Simulation summary

compound	symmetry	case	theory	remark	mean atomic volume [Å3/atom]	experimental value
MgIn2SnAs4	Fmm2	-	DFT (PBEsol)	-	27.9	-
Pb₂Zr₃HfAs₂	P6̄m2	-	r2SCAN meta-GGA	-	22.8	-
Ni₄PdCoPt₂Si₄	Amm2	-	DFT (PBEsol)	-	12.1	-
MnCrW₂	Fm3̄m	-	HSE06 hybrid DFT	doubtful: a missing or small moment may come from starting with too little spin, or none	13.3	-
Zn₂PbO₃	Immm	at 10 GPa	HSE06 hybrid DFT	-	11.8	-
MnMg₃O₄	Pmmm	-1.6% equibiaxial strain in (010)	PET-OMat-S (machine-learned potential)	-	9.9	-
ordered In₀.₄Ga₀.₆N	Cm	-	vdW-DF2	-	14.2	-
Al₄Cr	I4/m	-	DFT-LDA	-	13.9	-
IrAgCu2Al4	P3m1	-0.8% uniaxial strain along [0001]	DFT (PBEsol)	-	14.8	-
Ir₃Fe	Pm3̄m	-0.8% axial strain in the [001] direction	PET-OMat-S (machine-learned potential)	-	13.9	-
Li2CdGeTe4	I-42m	-	PET-OMat-S (machine-learned potential)	-	31.9	-
AgZrPd2	P63/mmc	-	vdW-DF-cx	-	17.5	-
Bi₆O₈Se	R3̄	-	MACE-MPA-0 (machine-learned potential)	-	19.3	-
Zr3NbSb2As2	P-6m2	-	SevenNet-0 (machine-learned potential)	-	21.8	-
Pt₂CoFe₉	C2/m	+4.5% equibiaxial strain in (001)	DFT (PBEsol)	-	12.7	-
GaNiKF₆	P312	-	PBEsol+U	-	14.8	-
chalcopyrite CuBSe2	I-42d	-	DFT (PBEsol)	-	16.6	-
BiSn₂Pd₈	C2/m	-0.8% axial strain in the [100] direction	r2SCAN meta-GGA	-	16.9	-
CdSbO₂F	P2₁/m	-	vdW-DF2	-	17.4	-
RbTlZn2As2	P-3m1	-	PET-OMat-S (machine-learned potential)	-	28.0	-
Cd₅ZnBa₅	Amm2	-	r2SCAN meta-GGA	-	35.5	-
NpNi2Ge2	I4/mmm	-	r2SCAN meta-GGA	not the ground state	16.1	-
InGeTe₃	P3̄1m	-	r²SCAN+rVV10	-	32.0	-
PbTe	P63/mmc	-1% uniaxial strain along [0001]	DFT (PBEsol)	-	33.9	unstrained PbTe (Fm-3m): volume = 33.60 Å³/atom (diffraction)
germanium monoselenide	P6₃mc	-	r²SCAN+rVV10	-	28.0	GeSe (Pnma): volume = 22.91 Å³/atom (diffraction)
Ti5WC2	Pm	-	DFT (PBEsol)	-	13.9	-
Ga₃Co₂Mg₂	C2/m	-	r2SCAN meta-GGA	-	15.1	-
hexagonal close-packed ruthenium metal	-	-	MACE-MPA-0 (machine-learned potential)	-	13.9	volume = 13.55 Å³/atom (diffraction)
chromium diarsenide	Pnn2	at 7.5 GPa	MACE-MPA-0+D3(BJ) (machine-learned potential)	doubtful: it relaxed to a cell whose proportions differ from the given one's by over 8%	15.4	-
Ba₄SrPbN₂Bi₂	Cmmm	-	r2SCAN meta-GGA	-	31.9	-
krypton	Fm3̄m	at 8 GPa	r²SCAN+D4	-	28.6	-
RbCdCl2Br	P4/mmm	+1% uniaxial strain along [001]	CHGNet 0.3.0 (machine-learned potential)	-	31.7	-